[revPBE+D3(BJ)] InGaSSe, two-dimensional crystal, two layers, turned 180°, Se over Ga: electron affinity χ = 4.48 eV
[HSEsol] cadmium dibromide, two-dimensional crystal: calculated lowest direct bandgap = 4.471 eV
[LDA] TaSTe, two-dimensional crystal, two layers, turned 180°, S over S (remark: doubtful): work function Φ = 4.36 eV
[PBEsol] Co2Ni2SiGe3 [#6], 1 + 1 superlattice: electronic DOS in a window of about ±0.4 eV centered on the Fermi energy = 0.396 states/eV per atom
[RPBE] ScGaAlBP4 [#6], 1 + 1 superlattice: V/N = 19.8 Å³ per atom
[r2SCAN] MnFeCo2 [#71]: total magnetic moment per atom = 2.42 μB/atom
[MACE-MPA-0+D3(BJ) (machine-learned potential)] BiSbTe3, two-dimensional crystal, two layers, parallel, Te over Te: adhesion energy between the two layers = 0.268 J/m²
[PBE] HfZrNbN3 [#156]: electronic DOS in a window of about ±0.4 eV centered on the Fermi energy = 0.355 states/eV per atom
[PBE] Zn2TeS [#115]: V/N = 24.6 Å³ per atom
[PET-OMat-S (machine-learned potential)] Al2SbAs [Pmc21], 1 + 1 superlattice: G_VRH = 32.14 GPa, VRH Young's modulus = 81.43 GPa, VRH Poisson's ratio = 0.267, theoretical Vickers hardness (H_v, empirical model) = 4.853 GPa, polycrystalline P-wave velocity = 5.093 km/s, transverse acoustic velocity v_T in polycrystalline form = 2.872 km/s
[r2SCAN] YTaSiGe [Pmc21], 1 + 1 superlattice: V/N = 18.3 Å³ per atom
[rigid-ion Morse (force field)] germanium(IV) oxide [#141]: V/N = 10.2 Å³ per atom; vs experiment: GeO2 (P42/mnm): volume = 9.23 Å³/atom (diffraction)
[LDA] cobaltous iodide, two-dimensional crystal, two layers, turned 180°, I over a deeper I: total magnetic moment per atom = 0.34 μB/atom
[PBE] Zr2Ti2NbWN6 [P3m1], 1 + 1 superlattice: electronic DOS in a window of about ±0.4 eV centered on the Fermi energy = 0.433 states/eV per atom
[PBE] FeCoPt [I4mm]: electronic DOS in a window of about ±0.4 eV centered on the Fermi energy = 1.054 states/eV per atom, spin polarization P close to the Fermi level = -53.01 %, maximum spin magnetic moment on a single atom = 2.841 μ_B
[MACE-MPA-0 (machine-learned potential)] Ga3AlN2SbP [Cm], 1 + 1 superlattice: elastic Debye temperature θ_D = 278.5 K
[PBEsol] Mg2CdAsP [P-4m2], 2 + 2 superlattice: V/N = 20.3 Å³ per atom
[PBE] ZnHgSTe [#156]: V/N = 28.2 Å³ per atom
[r2SCAN+D4] InTe, sheet: electron affinity χ = 3.73 eV
[WC] Cu2AgIn [#123]: E_f = 0.05 eV atom⁻¹
[PBEsol] BaAl2Ga2 [#35], 2 + 2 superlattice: V/N = 22.2 Å³ per atom
[PBE] InAlN2 [Pmn21]: V/N = 13.1 Å³ per atom
[BLYP+D3] Al2SeS, two-dimensional crystal, two layers, turned 180°, Se over S: calculated E_gap = 1.98 eV
[PBEsol] Co2NiPtSi4 [#25], 2 + 2 superlattice: theoretical density = 8.442 g/cm3, average nearest-neighbor distance ⟨d_NN⟩ = 2.333 Å, unit cell dimension a = 3.323 Å, lattice parameter b = 11.88 Å, lattice parameter c = 4.822 Å, average distance from Ni to its 6 nearest neighbors = 2.361 Å